Computed values

When Y2CrB2 [P4_2/mnm] is calculated with PBE, the net magnetic moment is 0.04 μB per atom.
When Re2CoGa [Fm-3m] is calculated with PBEsol, the net magnetic moment is 0.29 μB per atom.
We ran r2SCAN on ordered AlSb0.25P0.75 [P-43m] (uniaxial [001] strain of +2%) (remark: without LO-TO splitting) and found that its highest zone-center phonon frequency is 412 cm⁻¹.
We ran PBEsol on CSi11 [Cm] and found that its volume is 18.1 Å³ per atom.
We ran PBE+D3(BJ) on ordered MoSe0.75Te1.25 [Pm] (+2% (001) biaxial strain) and found that its volume is 23.2 Å³ per atom.
We ran r2SCAN+D3(BJ) on ordered In0.25Ga0.75Se0.5S0.5 [P3m1] and found that its mean electronic relative permittivity is 6.666 and its long-wavelength refractive index (mean over directions) is 2.582.
When In2Ga2AlAs5 [R3m] (R3m order with 14% unlike pairs) is calculated with PBE+D3(BJ) (remark: doubtful: it includes the strain energy of another functional's geometry), the energy relative to the R3m order with 43% unlike pairs is -0.543 meV/atom.
We ran SevenNet-0 (machine-learned potential) on LuYSn6 [P4/mmm] (remark: without LO-TO splitting) and found that its highest zone-center phonon frequency is 77 cm⁻¹.
When ordered Zn0.5Hg0.5I2 [P-4m2] is calculated with PBE+D3(BJ), the volume is 37.7 Å³ per atom.
When Sc2InN3 [P-3m1] (+3% biaxial (0001) strain at constant perpendicular cell length) is calculated with GW (G0W0 from PBE), the theoretical smallest direct gap is 3.260 eV.
We ran PBE on ordered Rb0.5Na0.5TaO3 [P4/mmm] (remark: without LO-TO splitting) and found that its highest zone-center phonon frequency is 831 cm⁻¹.
We ran PET-OMAD-S (machine-learned potential) on ordered Sc0.75Al0.25N [Cmmm] (-0.8% (001) biaxial strain) and found that its volume is 10.4 Å³ per atom.
When ordered W0.5Mo0.5STe [P-6m2] is calculated with PET-OMat-S (machine-learned potential) (remark: doubtful: it includes the strain energy of another functional's geometry), the formation energy is -0.40 eV per atom.
When anti-NiAs-type NbN is calculated with PBE, the bulk modulus is 306 GPa. When NbN (hexagonal epsilon-NbN, P63/mmc) is measured, the bulk modulus is 360 GPa (powder, synchrotron XRD in diamond-anvil cell).
When Cd6S3SeTe2 [Pmm2] is calculated with MACE-MPA-0 (machine-learned potential) (remark: without LO-TO splitting), the highest zone-center phonon frequency is 245 cm⁻¹.
When Ga5ScN6 [R3] is calculated with r2SCAN, the density is 5.548 g/cm³, the mean distance to the nearest neighbour is 1.961 Å, the lattice constant a is 5.632 Å, the lattice constant c is 15.61 Å and the mean distance from the Sc site to its 4 nearest neighbours is 2.080 Å.
When Ba2SnTiO6 [Fm-3m] is calculated with PBE, the lattice constant a is 8.192 Å, the density is 6.490 g/cm³ and the mean distance to the nearest neighbour is 2.186 Å.
We ran PBE on Ta4WTi2C7 [Cm] and found that its theoretical band gap is 0.00 eV.
We ran PBE on ordered Mg0.5Zn0.5S0.75Se0.25 [P3m1] and found that its mean electron effective mass is 0.19 electron masses.
When CsCl-type LiAu [Pm-3m] (+3% (111) biaxial strain) is calculated with TPSS, the density of states within about 0.2 eV of the Fermi level is 0.227 states/eV per atom and the mean Fermi velocity is 11.37 10⁵ m/s.
When LiNbF3 [P6_3/mmc] is calculated with PBEsol, the lattice constant a is 5.634 Å, the lattice constant c is 6.322 Å, the density is 2.998 g/cm³ and the mean distance to the nearest neighbour is 1.871 Å.
We ran optB88-vdW on beta-Si3N4 (P = 6 GPa) and found that its theoretical smallest direct gap is 4.662 eV. Experiment gives Si3N4 (cubic spinel, Fd-3m) at ambient pressure a band gap of 4.8 eV (powder, soft X-ray absorption and emission spectroscopy).
We ran r2SCAN on LaPd2Si3 [P6/mmm] and found that its formation energy is -0.64 eV per atom.
When Ga2Al2P3As [Pm] (+3.6% uniaxial strain along [100]) is calculated with PBEsol+D3(BJ), the theoretical smallest direct gap is 1.273 eV.